First-principles data

formula	symmetry	functional	average volume per atom [Å3/atom]	experiment
NbCsB2O6	Pmn2_1	r2SCAN+rVV10	14.5	volume = 14.58 Å³/atom (diffraction)